Calculated properties

Q: What does r2SCAN give for Zr5TaRu8Ga2 (P2/m) (+2.4% biaxial strain in the (100) plane)?
A: The lattice constant a is 7.683 Å, the lattice constant b is 4.608 Å, the lattice constant c is 7.993 Å, the density is 9.921 g/cm³, the mean distance to the nearest neighbour is 2.679 Å and the shortest distance from Ta to its first shell of neighbours is 2.656 Å.

Q: What does HSE06 give for Ca₃SiO (Imma) (under uniaxial strain of -1% in the [100] direction)?
A: The lattice constant a is 6.587 Å, the lattice constant b is 9.427 Å, the lattice constant c is 6.690 Å, the density is 2.627 g/cm³, the mean distance to the nearest neighbour is 2.505 Å and the shortest distance from Si to its first shell of neighbours is 3.093 Å.
In the lab, Ca3SiO (Imma) shows a = 6.67, b = 9.43, c = 6.67 Å (powder X-ray diffraction, on the paper's own axes).